{"formula": "trigonal Al2Cu", "sg": "P-3m1", "xc": "PBEsol", "atomic volume [Å³/atom]": 14.3, "measured": "Al2Cu (I4/mcm): volume 14.96 Å³/atom (diffraction)"}
{"formula": "orthorhombic TaNb2C3", "sg": "Immm", "case": "+1% biaxial strain in the (001) plane", "xc": "SevenNet-0 (machine-learned potential)", "atomic volume [Å³/atom]": 11.5}
{"formula": "1T-tantalum(IV) selenide", "sg": "P-3m1", "case": "-1% biaxial strain in the (0001) plane", "xc": "rev-vdW-DF2", "atomic volume [Å³/atom]": 21.5, "measured": "unstrained TaSe2 (P63/mmc): volume 21.58 Å³/atom (diffraction)"}
{"formula": "Hf2TaC2N", "sg": "P-3m1", "xc": "PBE", "atomic volume [Å³/atom]": 11.7}